Computed values

crystal & symmetry & case & functional & average volume per atom [Å³/atom] & experiment \\
\hline
stannite Cu2CdGeSe4 & I-42m & +0.8% uniaxial strain along [100] & PET-OMat-S+D3(BJ) (machine-learned potential) & 23 & - \\
TiAs2S6 & R3 & +0.75% equibiaxial strain in (0001) & r2SCAN+D3(BJ) & 24 & - \\
TaS & P63/mmc & - & r2SCAN & 15 & - \\
HfPt2Ge3 & Pm & - & PBEsol & 19 & - \\
SiGe & R-3m & +3% equibiaxial strain in (11-20) & Tersoff (force field) & 22 & - \\
TaNO & C2/m & - & PBEsol & 13 & volume 13.51 Å³/atom (diffraction) \\
TiMnRhSn & F-43m & - & vdW-DF3-opt1 & 15 & - \\
TaTlBa2O6 & Fm-3m & - & HSE06 & 15 & - \\
Al3Ga2In2As7 & R3m & - & PET-OMat-S (machine-learned potential) & 25 & - \\
PdCaO3 & P6322 & - & SCAN+rVV10 & 13 & - \\
CaNi3Al2 & P6/mmm & - & PET-OMat-S (machine-learned potential) & 15 & - \\
SrCa4CdSe6 & C2/m & - & r2SCAN+SOC & 26 & - \\
Sc2Zr4C3 & C2/m & - & HISS & 17 & - \\
AlZnSr4 & P4/mmm & - & r2SCAN & 38 & - \\
Nb2VCN2 & I4/mmm & - & r2SCAN-L & 10 & - \\
InAuMg & F-43m & - & MS0 & 22 & - \\
Mg2STe & I-42d & - & r2SCAN & 28 & - \\
Ti5Fe & P4/mmm & - & MACE-MPA-0 (machine-learned potential) & 16 & - \\
SnCuNi2 & I4/mmm & -2% equibiaxial strain in (001) & r2SCAN & 13 & unstrained SnCuNi2 (Fm-3m): volume 13.05 Å³/atom (diffraction) \\
In2Au4La & I4/mmm & - & PET-MAD-S 1.6 (machine-learned potential) & 21 & - \\
Pd & R-3m & - & AM05 & 14 & Pd (Fm-3m): volume 14.71 Å³/atom (diffraction) \\
BaZn2GaSn & I4mm & - & HSE06 & 24 & - \\
SnZr3 & Cmcm & - & PET-OMat-S (machine-learned potential) & 22 & SnZr3 (Pm-3n): volume 22.31 Å³/atom (diffraction) \\
Ba2Te3S & P1 & - & r2SCAN & 39 & - \\